First-principles data

With hybrid DFT (HSE06), we obtain for orthorhombic SnGe5 (Imm2, #44) (+3% biaxial strain in the (010) plane) an energy difference ΔE with respect to the unstrained lattice of 19.80 meV/atom and a mean in-plane stress (negative in compression) of 4.069 GPa.
Calculations on 1T-niobium diselenide (+0.75% uniaxial strain along [1-100]) with r2SCAN+D3(BJ) (remark: without LO-TO splitting) yield a highest optical phonon frequency at Γ of 309 cm⁻¹.
Calculations on triclinic In2Si2S3O3 (P1, #1) with PET-MAD-S 1.6 (machine-learned potential) yield an average volume per atom of 17.1 Å³/atom.
Calculations on tetragonal K2Fr2OBr2 (I4/mmm, #139) with PBE0-1/3 yield a calculated bandgap energy of 3.55 eV.
When unstrained Mg3BN3 (P63/mmc) is measured, the volume is 12.46 Å³/atom (diffraction). With vdW-DF2, we obtain for hexagonal magnesium boron nitride (P6_3/mmc, #194) (+0.5% biaxial strain in the (11-20) plane) an average volume per atom of 12.9 Å³/atom.
As measured, unstrained MgSiAs2 (I-42d) has an optical gap of 1.83 eV (at an unstated temperature). With hybrid DFT (HSE06), we obtain for chalcopyrite magnesium silicon arsenide (I-42d, #122) (-2% biaxial strain in the (110) plane) a calculated bandgap energy of 1.68 eV.
Calculations on NaAlPH (P63mc) (at 5 GPa) with hybrid DFT (HSE06) yield a calculated bandgap energy of 3.00 eV.
With hybrid DFT (HSE06), we obtain for MgCdHgZnS4 (Pm) a calculated bandgap energy of 2.24 eV.